{"formula": "monoclinic Li6Fe5NiO12", "sg": "C2/m", "xc": "DFT (r2SCAN)", "net magnetization [μB/atom]": 1.08}
{"formula": "hexagonal manganese telluride", "case": "+2.4% equibiaxial strain in (0001)", "xc": "SCAN", "net magnetization [μB/atom]": 0.00}
{"formula": "tetragonal Mn3Co3GaGe", "sg": "P4mm", "xc": "optB86b-vdW", "net magnetization [μB/atom]": 1.20}
{"formula": "rhombohedral Nb4CrCN4", "sg": "R3m", "xc": "optB86b-vdW", "net magnetization [μB/atom]": 0.22}
{"formula": "MnVO4", "sg": "Cmcm", "case": "+3% uniaxial strain along [100]", "xc": "DFT (LDA)", "net magnetization [μB/atom]": 0.35}
{"formula": "FeS", "sg": "R-3m", "xc": "DFT (PBE)", "net magnetization [μB/atom]": 0.00}
{"formula": "orthorhombic V2RhO5", "sg": "Cmcm", "xc": "DFT (r2SCAN)", "net magnetization [μB/atom]": 0.38}
{"formula": "cubic iron(II,III) sulfide (Fe3S4)", "sg": "Fd-3m", "xc": "r2SCAN+rVV10", "net magnetization [μB/atom]": 0.33}
{"formula": "tetragonal IrMn", "sg": "P4/mmm", "xc": "DFT (PBE)", "remark": "not the ground state", "net magnetization [μB/atom]": 0.63}
{"formula": "rhombohedral CoPd", "sg": "R-3m", "case": "-0.75% equibiaxial strain in (10-10)", "experiment": "unstrained CoPd (phase not stated): saturation moment per atom 1.16 μB", "xc": "DFT (PBE)", "net magnetization [μB/atom]": 1.10}
{"formula": "orthorhombic Na3Cr2Co2O8", "sg": "Pmmn", "xc": "DFT (r2SCAN)", "net magnetization [μB/atom]": 0.00}
{"formula": "cubic Ta3Fe3C", "sg": "Fd-3m", "xc": "DFT (PBE)", "net magnetization [μB/atom]": 0.61}
{"formula": "trigonal FeCoNi", "sg": "P3m1", "experiment": "Fe0.333Co0.333Ni0.333 (alloy, Fm-3m): saturation moment per atom 1.702 μB (5 K, SQUID magnetometry)", "xc": "DFT (r2SCAN)", "net magnetization [μB/atom]": 1.78}
{"formula": "tetragonal FeCo3Ni3Ge", "sg": "P4mm", "case": "uniaxial [100] strain of -3.6%", "xc": "DFT (PBEsol)", "net magnetization [μB/atom]": 0.92}
{"formula": "hexagonal HfFe6Si6", "sg": "P6/mmm", "xc": "DFT (r2SCAN)", "remark": "not the ground state", "net magnetization [μB/atom]": 0.93}
{"formula": "hexagonal Mg4ScCrO7", "sg": "P63/mmc", "xc": "PBE+U", "net magnetization [μB/atom]": 0.23}
{"formula": "monoclinic KFeSSe", "sg": "Cc", "case": "+3.6% equibiaxial strain in (001)", "xc": "DFT (r2SCAN)", "remark": "not the ground state", "net magnetization [μB/atom]": 0.75}
{"formula": "Co3Cu3Cd2N2", "sg": "P-4m2", "case": "+0.8% biaxial strain in the (001) plane", "xc": "HSE03", "net magnetization [μB/atom]": 0.47}
{"formula": "orthorhombic Rb2VO3F", "sg": "Pnma", "xc": "DFT (r2SCAN)", "net magnetization [μB/atom]": 0.00}
{"formula": "orthorhombic PdFePt2Ni4", "sg": "Pmmm", "xc": "DFT (r2SCAN)", "net magnetization [μB/atom]": 0.93}
{"formula": "tetragonal Mn2CoNi", "sg": "P4/mmm", "xc": "DFT (r2SCAN)", "net magnetization [μB/atom]": 2.27}
{"formula": "CoGe", "sg": "R-3m", "case": "+1% biaxial strain in the (11-20) plane", "xc": "rev-vdW-DF2", "net magnetization [μB/atom]": 0.12}
{"formula": "orthorhombic SrMnCr4O8", "sg": "Imm2", "xc": "PBE+U", "net magnetization [μB/atom]": 1.21}
{"formula": "monoclinic Co5PdNi", "sg": "Cm", "case": "-1% equibiaxial strain in (001)", "xc": "DFT (PBE)", "net magnetization [μB/atom]": 1.34}
{"formula": "orthorhombic FeNiB2", "sg": "Amm2", "case": "uniaxial [010] strain of -1%", "xc": "DFT (PBEsol)", "net magnetization [μB/atom]": 0.21}
{"formula": "orthorhombic Fe3Cu", "sg": "Cmmm", "xc": "DFT (PBEsol)", "net magnetization [μB/atom]": 1.68}
{"formula": "monoclinic Fe3CoB4", "sg": "Pc", "xc": "DFT (PBE)", "net magnetization [μB/atom]": 0.53}
{"formula": "tetragonal VTaO4", "sg": "I-4m2", "case": "FM state", "xc": "DFT (LDA)", "net magnetization [μB/atom]": 0.32}
{"formula": "Rb2MoCl6", "sg": "Fm-3m", "xc": "hybrid DFT (HSE06)", "net magnetization [μB/atom]": 0.22}
{"formula": "orthorhombic Fe7Co", "sg": "Cmmm", "case": "sheared by +3.6% between the [010] and [001] axes", "xc": "DFT (LDA)", "net magnetization [μB/atom]": 2.22}
{"formula": "Fe7NiB4", "sg": "Amm2", "case": "at 10 GPa", "xc": "DFT (PBEsol)", "net magnetization [μB/atom]": 1.02}
{"formula": "trigonal Li2MnO2", "sg": "P-3m1", "case": "uniaxial [0001] strain of +0.5%", "xc": "PBE+U", "net magnetization [μB/atom]": 1.00}